Computed values

compound & symmetry & case & theory & remark & result & observed \\
\hline
sillimanite (Al2SiO5) & Pnma & C substituting for O (next to 1 Al and 1 Si), 1 in 20 & r2SCAN+rVV10 & - & calculated largest gap near EF 2.257 eV; calculated E_LUMO − E_HOMO 2.257 eV & undoped Al2SiO5 (Pnma): band gap 9.1 eV (single crystal, XPS valence edge plus core-level electron energy loss onset) \\
LiLa2FeO6 & R-3 & S substituting for O, 16.7% S & B1WC & not the ground state & calculated largest gap near EF 1.399 eV; calculated E_LUMO − E_HOMO 1.399 eV; total spin magnetic moment of the cell 3 μ_B; largest local magnetic moment (spin contribution) 2.816 μ_B & - \\
Ba2RuO2Se2 & C2/m & - & B3PW91 & - & calculated largest gap near EF 2.055 eV; calculated E_LUMO − E_HOMO 2.055 eV; largest local magnetic moment (spin contribution) 1.554 μ_B & - \\
Rb5RaK4Cu2Sb4 & Cm & middle pair & HSE06 & doubtful: a hybrid seldom loses a moment, so this one has probably kept a false state from its start & calculated largest gap near EF 1.189 eV; total spin magnetic moment of the cell 0.000 μ_B; largest local magnetic moment (spin contribution) 0.000 μ_B & - \\
SnZnS2 & P63mc & - & GLLB-SC & - & calculated largest gap near EF 1.119 eV; calculated E_LUMO − E_HOMO 1.119 eV & - \\
Ba4PtO6 & R-3c & - & GW (G₀W₀@r2SCAN) & - & calculated largest gap near EF 3.020 eV; calculated E_LUMO − E_HOMO 3.020 eV & - \\
MgZn4Te5 & I-4m2 & - & DSH & - & calculated largest gap near EF 2.768 eV; calculated E_LUMO − E_HOMO 2.768 eV & - \\
AgC4NH3I & P-1 & V_I^{0}, 60-atom cell & LDA & - & calculated largest gap near EF 1.806 eV; calculated E_LUMO − E_HOMO 0.000 eV & undoped AgC4NH3I (P-1): optical gap 2.92 eV (powder, diffuse reflectance) \\
Ge4STe3 & Cm & Sb substituting for Te (site 1 of 4), 1 in 12 & LAK & - & calculated largest gap near EF 0.271 eV; calculated E_LUMO − E_HOMO 0.000 eV & - \\
monoclinic Cu2SiS3 & Cc & Sb substituting for Si, 1 in 6 & r²SCAN & - & calculated largest gap near EF 1.452 eV; calculated E_LUMO − E_HOMO 0.000 eV & undoped Cu2SiS3 (Cc): band gap 2.56 eV (powder) \\
monoclinic InNbO4 & - & Ag_Nb, 1 in 4 & DD-r2SCANH & doubtful & calculated largest gap near EF 2.634 eV & - \\
MnBi2GeS6 & R3 & Mn_Bi^{0} (site 2 of 2), 30-atom cell & HSE06 & not the ground state; doubtful: the moment doesn't fit the electron count, so bands are partly filled on this k-mesh & calculated largest gap near EF 0.328 eV; calculated E_LUMO − E_HOMO 0.000 eV; total spin magnetic moment of the cell 16 μ_B; largest local magnetic moment (spin contribution) 4.465 μ_B & - \\